Calculations on δ-VN with DFT-PBE (remark: without LO-TO splitting) yield a top zone-centre optical mode of 360 1/cm. With PBE+U, we obtain for NaCrMo2O8 (C2/c) a formation energy from the elements of -2.14 eV/atom. Calculations on Li4RuIrO6 (C2) (+1.6% biaxial strain in the (010) plane) with DFT-PBE yield a total magnetic moment per atom of 0.25 μB per atom. With PBE+SOC, we obtain for wurtzite ZnTe (P63mc) a m_h* (harmonic average over directions) of 0.174 m0. As measured, ZnTe (F-43m) has a hole mass of 0.6 m_e (300 K). With GFN1-xTB (tight binding), we obtain for TaSi4C3Ge2 (P3m1) (at 2 GPa) a density of electronic states g(E) within roughly 0.2 eV on either side of the Fermi level of 0.407 states/eV per atom. Calculations on double perovskite MgLa2TiO6 (+0.75% shear strain between [010] and [100]) with DFT (LDA) yield a calculated smallest direct gap of 3.372 eV. Calculations on alpha-CdSO4 (Pmn21) (+3% biaxial strain in the (001) plane) with DFT-PBE yield a lattice constant a of 6.767 Å, a b-axis lattice constant of 5.017 Å, a unit-cell parameter c of 4.775 Å, a crystal density of 4.270 g/cm^3, a mean nearest-neighbor separation of 1.632 Å and a distance from oxygen to the closest atom in its first coordination shell of 1.488 Å. Measurements on CdSO4 (Pmn21) find a = 6.558, b = 4.698, c = 4.719 Å (diffraction, on the paper's own axes). Measurements on unstrained CdSO4 (Pmn21) find a density of 4.691 g/cm³ (given as specific gravity). With PET-OMAD-S+D3(BJ) (machine-learned potential), we obtain for MgCd2Te3 (P63mc) a Hill-averaged shear modulus G_H of 11.06 GPa, a Hill Young's modulus E_H of 30.53 GPa, a C11 of 58.02 GPa, a C12 of 37.82 GPa, a C13 of 30.53 GPa and a C33 of 67.14 GPa. Calculations on CoNiCuAl (P4mm) with DFT-PBE yield a density of electronic states g(E) within roughly 0.2 eV on either side of the Fermi level of 0.841 states/eV per atom, a spin polarization near the Fermi level of -51.61 % and a max. atomic spin moment m_s of 1.504 μ_B. Calculations on ScGe2SbTe5 (P3m1) (-1.5% biaxial strain in the (0001) plane) with rev-vdW-DF2 yield an ε_zz (z normal to the (0001) plane) of 1.184 %. With PBE+D3(BJ), we obtain for Hf3Zr2Se10 (P-3m1) (+1% biaxial strain in the (0001) plane) an ε_zz (z normal to the (0001) plane) of -0.395 %. Calculations on Pb2AuTaO6 (Fm-3m) with DFT-PBE yield a crystal density of 10.33 g/cm^3, a mean nearest-neighbor separation of 2.192 Å, a lattice constant a of 8.297 Å and a ⟨d_NN⟩ (Au site, 6-fold coordination) of 2.165 Å. With GW (G₀W₀@PBE), we obtain for GeSiO4 (Cmmm) (-1.2% uniaxial strain along [001]) a calculated smallest direct gap of 5.707 eV. With r2SCAN+rVV10, we obtain for In4S3Te3 (C2/m) (-2% biaxial strain in the (100) plane) a density of electronic states g(E) within roughly 0.2 eV on either side of the Fermi level of 0.122 states/eV per atom, a strain energy of 7.177 meV per atom and an avg. in-plane stress (+ = tension) of -2.086 GPa. Calculations on SnGeSeTe (R3m) (+3% uniaxial strain along [0001]) with vdW-DF-cx yield a strain energy of 2.634 meV per atom and a uniaxial tensile stress (negative in compression) of 1.044 GPa. With PET-OMat-S (machine-learned potential), we obtain for LaHg2 (P6/mmm) a mean atomic volume of 27.1 A^3/atom. As measured, it has a volume of 25.83 Å³/atom (diffraction).